crystal & space group & case & functional & remark & result & experimental value \\
\hline
Ga3PAs2 & P3m1 & on the lattice of In3PAs2 & PET-MAD-S 1.6+D3(BJ) (machine-learned potential) & - & C44 31.04 GPa; Poisson's ratio (Voigt–Reuss–Hill average) 0.042; longitudinal wave velocity of the polycrystalline aggregate 4.161 km/s; transverse wave speed c$_T$ in a polycrystalline solid 2.876 km/s; θ$_D$ from the mean sound velocity 310.2 K & - \\
BaPb2Sn3O9 & P4/mmm & +2% biaxial strain in the (001) plane & MACE-MPA-0 (machine-learned potential) & - & mean atomic volume 15 Å3/atom & - \\
CuPt-ordered InP$_{0.5}$As$_{0.5}$ & - & - & PET-MAD-S 1.6+D3(BJ) (machine-learned potential) & - & total energy with respect to the P3m1 configuration with 17% unlike-atom pairs -0.255 meV per atom & - \\
Heusler VFe$_2$Si & - & on the lattice of MnFe2Si & PBEsol & - & magnetic moment 0.2 μB/atom & - \\
Hf$_3$Au$_4$ & R$\bar{3}$ & - & SevenNet-0 (machine-learned potential) & without LO-TO splitting & maximum zone-center phonon frequency (no LO-TO splitting) 138 cm^-1 & - \\
Ga$_2$AlAs$_3$ & I$\bar{4}$m2 & - & PBEsol & - & bulk elastic modulus 70 GPa & - \\
skutterudite IrSb$_3$ & - & - & r2SCAN & - & mean atomic volume 25 Å3/atom & volume 24.76 Å³/atom (diffraction) \\
WMo3S8 & Pmm2 & - & PBE+D3(BJ) & - & reciprocal of the direction-averaged inverse hole effective mass 0.701 m_0 & - \\
Cu$_3$Ge & Pm$\bar{3}$m & - & PET-MAD-S 1.6 (machine-learned potential) & - & bulk elastic modulus 120 GPa & - \\
KMg$_7$ & P$\bar{6}$m2 & - & PBEsol & - & mean atomic volume 26 Å3/atom & - \\
GeS & - & isolated sheet & PBEsol & - & reciprocal of the direction-averaged inverse hole effective mass 0.175 m_0; average two-dimensional elastic modulus E$_{2D}$ 38.19 N/m & - \\
Al3GaAs4 & P-43m & -0.75% biaxial strain in the (111) plane & GFN1-xTB (tight binding) & - & mean atomic volume 22 Å3/atom & - \\